First-principles data

FeCoNi<sub>2</sub> [Pmma, orthorhombic] (-1.6% biaxial strain in the (001) plane) was studied in PBEsol, where its cell volume per atom equals 10 Å³ per atom.
Within PET-OMat-S (machine-learned potential), GdIn [Pm-3m, cubic] is found to have a cell volume per atom of 28 Å³ per atom. Measurements on GdIn (Pm-3m) find a volume of 28.09 Å³/atom (diffraction).
4H-Ge was studied in PET-MAD-S 1.6 (machine-learned potential), where its cell volume per atom equals 23 Å³ per atom. Measurements on Ge (Fd-3m) find a volume of 22.63 Å³/atom (298 K, diffraction).
Mo<sub>4</sub>S<sub>3</sub>Se<sub>5</sub> [P3m1, trigonal] was studied in rev-vdW-DF2, where its cell volume per atom equals 20 Å³ per atom.
InGaPSb [Pm, monoclinic] (-1.5% biaxial strain in the (001) plane) was studied in SevenNet-0 (machine-learned potential), where its cell volume per atom equals 28 Å³ per atom.
CuCd3 [Pm-3m] was studied in r2SCAN, where its cell volume per atom equals 18 Å³ per atom.
Within PBE, WRuIr<sub>2</sub> [Pmm2, orthorhombic] is found to have a cell volume per atom of 15 Å³ per atom.
Within PET-MAD-S 1.6 (machine-learned potential), CsBa [C2/m, monoclinic] (-0.5% uniaxial strain along [010]) is found to have a cell volume per atom of 85 Å³ per atom.
Within PBE, SnO<sub>2</sub> [Fd-3m, cubic] is found to have a cell volume per atom of 30 Å³ per atom. Experimentally, SnO2 (P42/mnm) has a volume of 11.92 Å³/atom (diffraction).
Sc<sub>5</sub>Al<sub>2</sub>N<sub>7</sub> [R-3m, rhombohedral] was studied in PET-MAD-S 1.6 (machine-learned potential), where its cell volume per atom equals 10 Å³ per atom.
Within PBE, Cr<sub>3</sub>SnN [R-3m, rhombohedral] is found to have a cell volume per atom of 12 Å³ per atom.
Within PBEsol, Hf<sub>2</sub>TiN<sub>3</sub> [Immm, orthorhombic] (+3% biaxial strain in the (010) plane) is found to have a cell volume per atom of 11 Å³ per atom.
Within PBEsol, Ag2NiSn [F-43m] is found to have a cell volume per atom of 16 Å³ per atom.
LiSbSe<sub>2</sub> [I4<sub>1</sub>/amd, tetragonal] was studied in PBE, where its cell volume per atom equals 23 Å³ per atom.
Li<sub>2</sub>PbNAs [P4/mmm, tetragonal] was studied in PBE, where its cell volume per atom equals 16 Å³ per atom.
SnSi<sub>3</sub>CGe<sub>3</sub> [Amm2, orthorhombic] (-1% uniaxial strain along [010]) was studied in PET-OMat-S (machine-learned potential), where its cell volume per atom equals 19 Å³ per atom.
In2Ga2SSe3 [P3m1] (-1% biaxial strain in the (0001) plane) was studied in PBE+D3(BJ), where its cell volume per atom equals 26 Å³ per atom.
TaNbAl<sub>6</sub> [C2/m, monoclinic] (+2.4% uniaxial strain along [001]) was studied in PBEsol, where its cell volume per atom equals 16 Å³ per atom.
Within PET-MAD-S 1.6 (machine-learned potential), NaLiCl<sub>2</sub> [P4/mmm, tetragonal] is found to have a cell volume per atom of 20 Å³ per atom.
W<sub>3</sub>MoSi<sub>8</sub> [P2/m, monoclinic] (+2.4% uniaxial strain along [001]) was studied in PBEsol, where its cell volume per atom equals 14 Å³ per atom.
Within PET-OMAD-S (machine-learned potential), Zn<sub>2</sub>STe [R3m, rhombohedral] is found to have a cell volume per atom of 23 Å³ per atom.
Ga<sub>2</sub>Al<sub>3</sub>P<sub>2</sub>As<sub>3</sub> [R3m, rhombohedral] (+3% uniaxial strain along [1-100]) was studied in GFN1-xTB (tight binding), where its cell volume per atom equals 23 Å³ per atom.
Within MACE-MPA-0 (machine-learned potential), CuGaCr<sub>4</sub>S<sub>8</sub> [F-43m, cubic] (-1% uniaxial strain along [111]) is found to have a cell volume per atom of 18 Å³ per atom.
TaNbC2 [P-6m2] (+1.5% biaxial strain in the (0001) plane) was studied in PET-MAD-S 1.6 (machine-learned potential), where its cell volume per atom equals 12 Å³ per atom.
Within PET-OMat-S (machine-learned potential), Sc<sub>5</sub>Al<sub>3</sub>N<sub>8</sub> [Pm, monoclinic] (-2.4% biaxial strain in the (001) plane) is found to have a cell volume per atom of 10 Å³ per atom.
Within SevenNet-l3i5 (machine-learned potential), AgCrZrS4 [P2/m] is found to have a cell volume per atom of 21 Å³ per atom.
Within LDA, CaRu<sub>2</sub>ZrO<sub>6</sub> [R32, rhombohedral] (at 10 GPa) (remark: doubtful) is found to have a cell volume per atom of 10 Å³ per atom.
AlAg [C2/m, monoclinic] (+0.5% biaxial strain in the (100) plane) was studied in PBE+D4, where its cell volume per atom equals 16 Å³ per atom. Experimentally, unstrained AlAg (R-3m) has a volume of 17.18 Å³/atom (diffraction).
Within PET-MAD-S 1.6 (machine-learned potential), Li<sub>2</sub>MgPb [P6<sub>3</sub>/mmc, hexagonal] is found to have a cell volume per atom of 23 Å³ per atom. When Li2MgPb (Fm-3m) is measured, the volume is 19.49 Å³/atom (diffraction).
Within PBEsol, In<sub>2</sub>GaAlN<sub>4</sub> [P3m1, trigonal] is found to have a cell volume per atom of 13 Å³ per atom.
Co<sub>2</sub>NCl [P3m1, trigonal] was studied in PBEsol, where its cell volume per atom equals 12 Å³ per atom.
Mg<sub>5</sub>Cd<sub>2</sub>O<sub>7</sub> [I4/mmm, tetragonal] was studied in PBE, where its cell volume per atom equals 11 Å³ per atom.